Calculated properties

| Crystal | Space group | System | expt. | Functional | Remark | Result |
|---|---|---|---|---|---|---|
| strontium aluminum zirconium oxide SrAl₂ZrO₆ | R32, rhombohedral | - | - | mBJ | - | computed direct band gap 4.319 eV |
| L12 CuNi₃ | - | at 4 GPa | - | r²SCAN | - | cell volume per atom 10.5 A^3/atom |
| Li3TaSe2Te2 | Cm | - | - | HSE | - | computed band-gap energy 2.77 eV |
| Ni₂GeSi | Pmn2₁, orthorhombic | - | - | SevenNet-l3i5 (machine-learned potential) | - | incompressibility 158 GPa |
| Hf₂SnSiO₈ | I4̄m2, tetragonal | under biaxial strain of +4.5% in the (100) plane, other dimensions fixed | - | PBE0@PBE | - | computed direct band gap 5.232 eV |
| silicon | - | - | band gap 1.12 eV (diamond structure) | HSE06@PBE | - | computed band-gap energy 1.16 eV |
| rutile TiO2 | P42/mnm | - | highest zone-centre phonon 826 cm⁻¹ (rutile, single crystal, B2g mode) | Buckingham (force field) | without LO-TO splitting | ω_max(Γ) 870 1/cm |
| Sb₂SeTe₂ | R3m, rhombohedral | - | Sb2SeTe2 (alloy, R-3m): band gap 0.38 eV (4.2 K, infrared transmission) | HSE06@PBE | - | computed direct band gap 0.248 eV |
| InAlSb2 | P-4m2 | at 2 GPa | - | CHGNet 0.3.0 (machine-learned potential) | doubtful: it relaxed to a cell whose proportions differ from the given one's by over 8% | cell volume per atom 31.6 A^3/atom |
| rocksalt tin telluride | - | - | volume 31.11 Å³/atom (diffraction) | SevenNet-0 (machine-learned potential) | - | cell volume per atom 32.9 A^3/atom |
| Tl3NbS2Se2 | Fmm2 | - | - | PET-MAD-S 1.6 (machine-learned potential) | - | cell volume per atom 30.3 A^3/atom |
| Ba2Si | Fm-3m | -1.5% biaxial strain in the (001) plane | - | rSCAN | - | cell volume per atom 42.1 A^3/atom |
| CsCl-type ruthenium monosilicide | Pm3̄m, cubic | under biaxial strain of +2% in the (001) plane | - | GGA-PBEsol | - | electronic DOS in a window of about ±0.2 eV centered on the Fermi energy 0.128 states/eV per atom; ΔE vs. the undeformed cell 16.76 meV atom⁻¹; mean biaxial stress (tension positive) 10.99 GPa |
| indium sodium oxide InNaO | P4/mmm, tetragonal | - | - | PET-OMat-S (machine-learned potential) | - | cell volume per atom 17.4 A^3/atom |
| face-centered cubic cobalt | - | - | bulk modulus 182 GPa (300 K) | r²SCAN | - | incompressibility 208 GPa |
| SrCa2CO | P3m1 | - | - | SevenNet-l3i5 (machine-learned potential) | - | cell volume per atom 27.0 A^3/atom |